First-principles data

Task: estimate the N12 result for Sc3GaAl2N6 (space group P-3m1).
Answer: calculated largest energy gap near the Fermi level 0.833 eV and calculated HOMO-LUMO gap 0.833 eV

Q: What does HSE06 give for Al-site Ge (Ge_Al) in TiTcPtAl (space group F-43m) (x_Ge = 25%)?
A: The calculated largest energy gap near the Fermi level is 0.537 eV and the calculated HOMO-LUMO gap is 0.000 eV.

Q: What does AK13 give for Sn-site Bi (Bi_Sn) in MgPbSnSe3 (space group P3m1) (on 1 of 4 sublattice sites)?
A: The calculated largest energy gap near the Fermi level is 0.829 eV and the calculated HOMO-LUMO gap is 0.000 eV.

Task: estimate the r²SCAN result for K2HZnSbS4 (space group P-1).
Answer: calculated largest energy gap near the Fermi level 3.163 eV and calculated HOMO-LUMO gap 3.163 eV

Q: What does r²SCAN give for In-site Cd (Cd_In) in ordered AgInS1.5Se0.5 (space group C2) (on 1 of 12 sublattice sites)?
A: The calculated largest energy gap near the Fermi level is 0.739 eV and the calculated HOMO-LUMO gap is 0.000 eV.

Task: estimate the DD-r2SCANH result for the neutral Se vacancy (V_Se) (site 1 of 2) in KSe (dipotassium diselenide) (space group P-62m) (36-site supercell).
Answer: calculated largest energy gap near the Fermi level 2.994 eV and calculated HOMO-LUMO gap 2.994 eV

Q: What does HSE06 give for ordered Mg0.25Hg0.75Te (space group I-42m)?
A: The calculated largest energy gap near the Fermi level is 0.753 eV and the calculated HOMO-LUMO gap is 0.753 eV.

Q: What does HSE06 give for Cd7S4Se3 (space group R3)?
A: The calculated largest energy gap near the Fermi level is 0.713 eV and the calculated HOMO-LUMO gap is 0.713 eV.

In the lab, RuSi (P213) shows a band gap of 0.31 eV (activated resistivity).
Q: What does HSEsol give for FeSi-type RuSi (space group P213)?
A: The calculated largest energy gap near the Fermi level is 0.750 eV and the calculated HOMO-LUMO gap is 0.750 eV.

In the lab, undoped Pb0.8Sn0.2S (alloy, Pnma) shows a band gap of 1.22 eV (295 K, diffuse reflectance).
Q: What does HSE06 give for S-site Cl (Cl_S) (next to 5 Pb and 1 Sn) in Pb4SnS5 (space group C2/m) (on 1 of 15 sublattice sites)?
A: The calculated largest energy gap near the Fermi level is 0.619 eV and the calculated HOMO-LUMO gap is 0.000 eV.

Task: estimate the HSE06 result for MgLa2ZrO6 (space group P21/c).
Answer: calculated largest energy gap near the Fermi level 5.961 eV and calculated HOMO-LUMO gap 5.961 eV

In experiments on undoped GaAs (sphalerite, F-43m), the band gap is 1.42 eV (298 K).
Task: estimate the r²SCAN result for Sb substituting for Ga in zinc-blende GaAs (space group F-43m) (6.25% Sb).
Answer: calculated largest energy gap near the Fermi level 0.394 eV and calculated HOMO-LUMO gap 0.000 eV

Q: What does PBEsol give for Se-site Sb (Sb_Se) in Ni3Se4O10Cl2 (space group C2/m) (on 1 of 8 sublattice sites) (remark: not the ground state)?
A: The calculated largest energy gap near the Fermi level is 0.394 eV and the calculated HOMO-LUMO gap is 0.034 eV.

Q: What does DD-r2SCANH give for I substituting for S (site 3 of 3) in Hf2PtS6 (space group P-3m1) (1 in 24)?
A: The calculated largest energy gap near the Fermi level is 1.138 eV and the calculated HOMO-LUMO gap is 0.000 eV.

Q: What does HSE06 give for Ir-site Cr (Cr_Ir) in CoSb2-type iridium dinitride (on 1 of 16 sublattice sites) (remark: doubtful: the moment doesn't fit the electron count, so bands are partly filled on this k-mesh)?
A: The calculated largest energy gap near the Fermi level is 0.639 eV, the calculated HOMO-LUMO gap is 0.000 eV, the total spin magnetic moment of the cell is 2.5 Bohr magnetons and the maximum local spin moment is 2.722 Bohr magnetons.

Measurements on SrSnO3 (Pnma) find a band gap of 3.9 eV (powder, 295 K, UV-Vis-NIR reflectance).
Task: estimate the LDA result for SrSnO3 (strontium tin oxide) (space group Imma).
Answer: calculated largest energy gap near the Fermi level 1.831 eV and calculated HOMO-LUMO gap 1.831 eV